First-principles data

According to r²SCAN, Y2Zr2N3 (space group R-3m, no. 166) (remark: the magnetic order is undecided) has a total magnetic moment per atom of 0.14 Bohr magnetons per atom.
According to Boltzmann equation in r2SCAN+U, with Cu's mass set to 16, delafossite CuFeO2 (temperature: 300, mass of: Cu, mass: 16.0) (remark: without scattering by spins) has a b-axis lattice thermal conductivity κl at T = 300 K from Boltzmann transport theory in r2SCAN+U, with one element assigned a different mass of 21.81 W/(m K) and a κL along c at 300 K (r2SCAN+U BTE, modified mass for one element) of 28.84 W/(m K).
At the r2SCAN with spin-orbit coupling level, TiRuSi (space group Pnma, no. 62) shows a band gap calculated with r2SCAN including spin-orbit coupling of 0.00 eV.
At the a calculation of effective masses (r2SCAN on HSE06's structure, without spin-orbit coupling) level, Sr3Nb2O8 (space group R-3m, no. 166) shows a DOS effective mass of electrons mde of 0.46 m0, a valence-band DOS effective mass of 9.52 m0, an average effective mass of holes of 2.99 m0, a smallest vertical gap to the next band up among states near the conduction band edge of 0.52 eV, a smallest principal value of the conduction-band effective mass tensor of 0.42 m0 and a heaviest principal electron mass of 0.56 m0.
According to r²SCAN, the (100) surface of Ba6Mg23 (space group Fm-3m) has a specific surface energy of 0.58 J m⁻².
At the r²SCAN level, Zn4TeSe3 (space group R3m) shows a maximum directional lattice thermal conductivity at 300 K from the Boltzmann transport equation with r2SCAN of 12.49 W/(m K).
At the r²SCAN level, Zr2GeTe (space group P6_3/mmc, no. 194) (spin-restricted) shows an E_f of -0.91 eV/atom.
At the vdW-DF3-opt2 level, La4Ir2I3 (space group R-3m, no. 166) shows a total magnetic moment per atom of 0.00 Bohr magnetons per atom.
At the r²SCAN level, the LaTaON2(101) surface (space group Fmmm, no. 69) shows a specific surface energy of 1.45 J m⁻².
According to r²SCAN, the ordered GaAl2O5(210) surface (space group Pnnm, no. 58) (remark: perhaps lowered by a distortion) has a specific surface energy of 1.33 J m⁻².
At the Boltzmann equation in r2SCAN+U, with Ca's mass set to 20 level, CaV2O5 (space group Pmmn) (temperature: 300, mass of: Ca, mass: 20.0) (remark: without scattering by spins) shows a Tr(κph)/3 at T = 300 K from the phonon Boltzmann equation at the r2SCAN+U level, with one atomic species assigned a different mass of 7.01 W/(m K), a largest eigenvalue of the κl tensor at 300 K (Peierls–Boltzmann equation, r2SCAN+U, mass of one species rescaled) of 9.19 W/(m K), a r2SCAN+U BTE phonon thermal conductivity κph in the direction of poorest heat conduction at 300 K, with one element's atomic mass changed of 4.74 W/(m K), a r²SCAN+U Boltzmann-transport phonon thermal conductivity anisotropy factor (maximum/minimum) at 300 K with one element's atomic mass altered of 1.94, an average isotopically pure lattice thermal conductivity at 300 K (BTE, r2SCAN+U, atomic mass of one element modified) of 7.04 W/(m K) and an a-axis phonon thermal conductivity κph at T = 300 K (Boltzmann transport, r2SCAN with Hubbard U, one element's mass artificially changed) of 7.09 W/(m K).
At the r²SCAN level, YFe5Si3 (space group P4/mmm, no. 123) shows a mean atomic volume of 13.7 Å^3/atom.
At the r²SCAN level, Ba3Ta2O8 (space group I41/a) shows a mean atomic volume of 15.9 Å^3/atom.
According to vdW-DF3-opt2, NbTeSe (space group P3m1) has an E_f of -0.64 eV/atom.
According to r²SCAN, theta-Al2O3 has a maximum directional lattice thermal conductivity at 300 K from the Boltzmann transport equation with r2SCAN of 50.67 W/(m K).
According to r2SCAN+rVV10, the Sc2Ni2In(201) surface (space group P4/mbm, no. 127) (spin-restricted) has a vacuum work function of 3.87 eV.
At the r²SCAN level, the Cu2Te3(113) surface (space group C2/m, no. 12) (remark: perhaps lowered by a distortion) shows a specific surface energy of 0.17 J m⁻².
According to r²SCAN, wolframite-type GaTaO4 (space group P2/c) has a r2SCAN phonon thermal conductivity in the a direction at 300 K from Boltzmann transport theory of 10.03 W/(m K), a κph(300 K) parallel to b from the Peierls–Boltzmann equation at the r²SCAN level of 6.99 W/(m K), a phonon thermal conductivity along the c axis at 300 K from r2SCAN Boltzmann transport calculations of 11.75 W/(m K), a phonon mean free path at 50% cumulative lattice thermal conductivity at 300 K (BTE, r2SCAN) of 38.2 nm, a r2SCAN-BTE orientationally averaged lattice thermal conductivity at 300 K in the isotopically pure limit of 9.62 W/(m K) and a r2SCAN BTE 4ph share of heat-carrying phonon scattering at T = 300 K of 3.7 %.
At the GGA-PBEsol level, bcc V shows an electrical resistivity due to phonon scattering at 300 K along the least resistive direction of 22.14 uOhm cm, a ratio of the largest to the smallest principal resistivity of 1.00, a Ziman resistivity ρe-ph at T = 77 K of 2.99 uOhm cm, a temperature coefficient of the phonon-limited resistivity at 300 K of 0.371 % per K, an electron mean free time in the Drude model at 300 K of 3.1 fs and a PBEsol plasma energy of 8.43 eV. Measurements on V (Im-3m) find a plasma energy of 4.9 eV (295 K, Drude fit).
At the the bands' velocities (r2SCAN, with PBEsol's spin-orbit correction) level, Ti3Os2Zn (space group P4/mmm) shows a Drude plasma energy at the r2SCAN level, with any correction for the spin-orbit interaction of 1.83 eV.
At the optB86b-vdW level, Tb (space group P6_3/mmc, no. 194) shows an E_f of -0.01 eV/atom.
At the a photodiode's simulation (drift-diffusion, with HSE06's gap and carriers and r2SCAN+rVV10's spectrum) level, CaGe3Se4 (space group Pm, no. 6) shows a photodiode saturation current density of 1870.0 A/cm².
According to r²SCAN, CuPt2S4 (space group P2/m, no. 10) has an elastic shear modulus of 44 GPa and an E of 116 GPa.
According to r²SCAN, Li8PdO6 (space group R-3, no. 148) has a maximum directional lattice thermal conductivity at 300 K from the Boltzmann transport equation with r2SCAN of 5.71 W/(m K).
At the r2SCANh level, antifluorite Na2O (remark: without LO-TO splitting) shows a highest phonon wavenumber at q = 0 (without LO–TO splitting) of 303 1/cm.
According to HSEsol, rocksalt-derived Mg2NbN3 (space group C2/m, no. 12) has a total magnetic moment per atom of 0.00 Bohr magnetons per atom.
According to r²SCAN, CuGa2AsTe2 (space group I-4m2, no. 119) has a calculated density of 5.73 g/cm³, an energy relative to competing phases of 17 meV per atom and an atomization energy per atom of 3.19 eV/atom.
According to anisotropic Eliashberg theory in r2SCAN, CaY3In4 (space group R-3m) has a superconducting transition temperature from anisotropic Eliashberg theory in r2SCAN, including any correction for spin-orbit coupling of 0.3 K.
At the HSE06 level, orthorhombic Al2Mo3O12 shows a computed minimum direct energy gap of 5.34 eV.
According to r²SCAN, AgZn3 (space group P-6m2) has a calculated density of 8.42 g/cm³, an energy relative to competing phases of 19 meV per atom, an atomization energy per atom of 1.84 eV/atom and a D(EF) of 0.23 per eV per atom.
At the r²SCAN level, BeGeSbP (space group Cc, no. 9) shows a calculated density of 4.62 g/cm³, an energy relative to competing phases of 57 meV per atom and an atomization energy per atom of 3.53 eV/atom.
According to r²SCAN, the CrVO4-III(011) surface has an E_vac − E_VBM of 6.76 eV.